| formula | space group | system | experiment | theory | remark | result |
|---|---|---|---|---|---|---|
| Mn2Fe5Pt | Imm2 | - | - | r2SCAN meta-GGA | not the ground state | density of states N(E) averaged over approximately E_F ± 0.2 eV 0.725 states/eV per atom; spin polarization ratio near the Fermi energy -60.26 %; highest spin magnetic moment among all atomic sites 3.602 μ_B |
| Sb3Al2P4As | R3m | - | - | HSE06 hybrid DFT | - | density of states N(E) averaged over approximately E_F ± 0.2 eV 0.052 states/eV per atom |
| Ti8Cr | I4/mmm | - | - | HSE06 hybrid DFT | - | density of states N(E) averaged over approximately E_F ± 0.2 eV 1.164 states/eV per atom |
| AlSbSe2Te | P3m1 | - | - | r²SCAN+rVV10 | - | density of states N(E) averaged over approximately E_F ± 0.2 eV 0.031 states/eV per atom |
| Zr3NbAl2C2 | P3m1 | (0001)-plane biaxial strain: +1% | - | MS2 | - | density of states N(E) averaged over approximately E_F ± 0.2 eV 0.368 states/eV per atom |
| GeC | P3m1 | on the lattice of SiC | - | WC | - | density of states N(E) averaged over approximately E_F ± 0.2 eV 0.239 states/eV per atom |
| GdMn2Si2 | I4/mmm | (001)-plane biaxial strain: -0.8% | - | PBEsol+SOC | - | density of states N(E) averaged over approximately E_F ± 0.2 eV 0.535 states/eV per atom; highest spin magnetic moment among all atomic sites 6.722 μ_B; largest single-atom μ_orb (magnitude) 0.025 μ_B |
| nickel monosilicide (NiSi) | P4/mmm | - | NiSi (Pnma): Young's modulus = 132 GPa (average in polycrystalline thin film) | DFT (PBEsol) | - | density of states N(E) averaged over approximately E_F ± 0.2 eV 0.416 states/eV per atom; average Fermi velocity 5.141 10⁵ m/s; Hill shear modulus 26.68 GPa; E_VRH 76.58 GPa; elastic modulus C11 258.5 GPa; elastic modulus C12 142.2 GPa |
| D03 Fe3Ga | - | - | ordered moment = 2.18 μB (for Fe, 298 K, site D) | r2SCAN meta-GGA | - | density of states N(E) averaged over approximately E_F ± 0.2 eV 0.945 states/eV per atom; average Fermi velocity 2.921 10⁵ m/s; spin polarization ratio near the Fermi energy -65.44 %; highest spin magnetic moment among all atomic sites 2.698 μ_B |
| SrMnP | P4/nmm | - | - | r2SCAN meta-GGA | - | density of states N(E) averaged over approximately E_F ± 0.2 eV 0.490 states/eV per atom; spin polarization ratio near the Fermi energy -52.15 %; highest spin magnetic moment among all atomic sites 2.177 μ_B |
| WZrTe4 | Cmm2 | - | - | HSE06 hybrid DFT | - | density of states N(E) averaged over approximately E_F ± 0.2 eV 0.245 states/eV per atom |
| AlGeSb | P-3m1 | - | - | r2SCAN meta-GGA | - | density of states N(E) averaged over approximately E_F ± 0.2 eV 0.061 states/eV per atom |
| Ti2SiBiTe2 | P-4m2 | - | - | r²SCAN+rVV10 | - | density of states N(E) averaged over approximately E_F ± 0.2 eV 0.450 states/eV per atom |
| Ba3BiAs4 | Immm | - | - | r²SCAN+SOC | doubtful | density of states N(E) averaged over approximately E_F ± 0.2 eV 0.384 states/eV per atom |
| Ga5N4P | I-4m2 | in the Al5N4P lattice | - | vdW-DF2 | - | density of states N(E) averaged over approximately E_F ± 0.2 eV 0.039 states/eV per atom |
| PdCu4Ga | F-43m | - | - | r2SCAN meta-GGA | - | density of states N(E) averaged over approximately E_F ± 0.2 eV 0.320 states/eV per atom |
| Sr2Ni4CuSb3 | P-4m2 | - | - | DFT (PBEsol) | - | density of states N(E) averaged over approximately E_F ± 0.2 eV 0.558 states/eV per atom |
| AlV4Mo5 | P4/mmm | on the lattice of AlNb4Mo5 | - | DFT (PBEsol) | - | density of states N(E) averaged over approximately E_F ± 0.2 eV 1.189 states/eV per atom |
| MnBO3 | R-3c | - | - | DFT (PBEsol) | - | density of states N(E) averaged over approximately E_F ± 0.2 eV 0.257 states/eV per atom; spin polarization ratio near the Fermi energy 99.99 %; highest spin magnetic moment among all atomic sites 3.730 μ_B |
| Ti4PdCu | P4/mmm | - | - | BLYP | - | density of states N(E) averaged over approximately E_F ± 0.2 eV 0.593 states/eV per atom |
| CaIr2In2 | P21/m | - | - | r2SCAN meta-GGA | - | density of states N(E) averaged over approximately E_F ± 0.2 eV 0.479 states/eV per atom; ΔE relative to Fmmm 51.90 meV per atom |
| FeAl | Pm-3m | +2% uniaxial strain along [110] | unstrained FeAl (Pm-3m): ordered moment = 0 μB (for Fe) | HISS | doubtful: the cells may be in different spin or electronic states, so their differences needn't come from the stated change | density of states N(E) averaged over approximately E_F ± 0.2 eV 0.497 states/eV per atom; spin polarization ratio near the Fermi energy -52.47 %; highest spin magnetic moment among all atomic sites 2.204 μ_B |
| La2Cu2AlGa5 | Amm2 | uniaxially strained by +2.4% along [001], zero transverse strain | - | DFT (PBEsol) | - | density of states N(E) averaged over approximately E_F ± 0.2 eV 0.336 states/eV per atom; strain-induced change in total energy 4.620 meV per atom; σ (uniaxial, tension positive) 3.120 GPa |
| YScTi2V2Ir4 | C222 | (001)-plane biaxial strain: -1.5% | - | HISS | - | density of states N(E) averaged over approximately E_F ± 0.2 eV 0.429 states/eV per atom; strain-induced change in total energy 7.460 meV per atom; average of the two in-plane principal stresses (tension taken as positive) -4.442 GPa |
| AlWTiHf2N5 | Imm2 | -2% [010] uniaxial strain | - | WC | - | density of states N(E) averaged over approximately E_F ± 0.2 eV 0.367 states/eV per atom |
| In3GaN2As2 | Pmm2 | - | - | DFT (PBEsol) | - | density of states N(E) averaged over approximately E_F ± 0.2 eV 0.189 states/eV per atom |
| TiMoCo4Ag2 | P-4m2 | - | - | r2SCAN meta-GGA | - | density of states N(E) averaged over approximately E_F ± 0.2 eV 0.482 states/eV per atom |
| CeRuSbO | P4/nmm | on the lattice of CeRuAsO | - | rev-vdW-DF2 | - | density of states N(E) averaged over approximately E_F ± 0.2 eV 1.275 states/eV per atom; spin polarization ratio near the Fermi energy 37.37 %; highest spin magnetic moment among all atomic sites 0.458 μ_B |
| La2PdCuSi4 | Amm2 | - | - | HSE06 hybrid DFT | - | density of states N(E) averaged over approximately E_F ± 0.2 eV 0.212 states/eV per atom |
| NiRu | Pm-3m | on the lattice of NiFe | - | WC | - | density of states N(E) averaged over approximately E_F ± 0.2 eV 1.011 states/eV per atom; average Fermi velocity 4.656 10⁵ m/s; highest spin magnetic moment among all atomic sites 0.000 μ_B |
| TiIn2AlO6 | R3 | (0001)-plane biaxial strain: -1% | - | r2SCAN meta-GGA | - | density of states N(E) averaged over approximately E_F ± 0.2 eV 0.443 states/eV per atom; spin polarization ratio near the Fermi energy 95.09 %; highest spin magnetic moment among all atomic sites 0.794 μ_B; strain-induced change in total energy 3.023 meV per atom; average of the two in-plane principal stresses (tension taken as positive) -4.075 GPa |
| VRuPdSi3 | Pmm2 | in the VRuCoSi3 lattice | - | DFT (PBEsol) | - | density of states N(E) averaged over approximately E_F ± 0.2 eV 0.439 states/eV per atom |